- CdI2-type PtSe2: vdW-DF-C09 lowest zone-center optical phonon frequency (negative if imaginary) 166.2 cm^-1
- SnSb (space group P4/mmm): PET-OMAD-S (machine-learned potential) relative energy vs. the P-6m2 polymorph -130.4 meV/atom
- CrFePtPd (space group Pmm2): DFT-PBEsol net spin moment 0.00 μB per atom
- HfGeO4 (space group Cmmm), +1.5% equibiaxial strain in (001): DFT (LDA) mean atomic volume 10.9 Å³/atom; vs measured: unstrained HfGeO4 (I41/a): volume 10.34 Å³/atom (diffraction)
- ordered CuIn0.25Ga0.75O2 (space group C2/m), -0.8% equibiaxial strain in (001): DFT (LDA) elastic strain energy 1.338 meV/atom, mean in-plane normal stress in the tension-positive convention -2.253 GPa
- InGaAl4N6 (space group P3m1), +1.5% biaxial strain in (0001), no Poisson relaxation: GLLB-SC calculated band gap 2.71 eV
- Au3Ag3Sn2 (space group Amm2), -3.6% equibiaxial strain in (001): MACE-MPA-0 (machine-learned potential) elastic strain energy 9.406 meV/atom, mean in-plane normal stress in the tension-positive convention -2.162 GPa
- TaNbN (space group P3m1): DFT-PBE density of electronic states g(E) within roughly 0.2 eV on either side of the Fermi level 0.408 states/eV per atom, mean magnitude of the group velocity on the Fermi surface 6.110 10⁵ m/s, Voigt–Reuss–Hill shear modulus 120.3 GPa, aggregate Young's modulus Y (VRH) 311.4 GPa, elastic stiffness coefficient c11 423.4 GPa, elastic stiffness coefficient c12 118.3 GPa
- LaYScAlO6 (space group I-4): DFT-PBEsol directionally averaged hole effective mass (harmonic mean) 1.103 m0
- As2Sb2SeTe5 (space group Pm), +1% biaxial strain in the (001) plane: DFT-PBEsol (remark: doubtful: the gap is so narrow that the bands may be crossed or inverted) calculated band gap 0.09 eV
- LiPbAs (space group P42/mmc): PET-MAD-S 1.6 (machine-learned potential) mean atomic volume 28.1 Å³/atom
- VTaO4 (space group Cmmm): MACE-MPA-0 (machine-learned potential) mean atomic volume 11.6 Å³/atom
- ScNbO4 (space group Cmmm), +3% uniaxial strain parallel to [010]: DFT-HSE06 calculated band gap 3.51 eV; vs measured: ScNbO4 (P2/c): optical gap 4.8 eV (from a fit with excitons, not a Tauc plot, at room temperature, by diffuse reflectance, on a powder)
- BN (space group P-6m2): r²SCAN+rVV10 mean atomic volume 8.7 Å³/atom; vs measured: BN (F-43m): volume 5.91 Å³/atom (diffraction)
- normal spinel Mg2SnO4 (space group Fd-3m), at a pressure of 10 GPa: HSE03 calculated band gap 3.74 eV
- layered LiNbO2, +3% biaxial strain in (0001), no Poisson relaxation: PBE0@PBE calculated minimum direct band gap 2.904 eV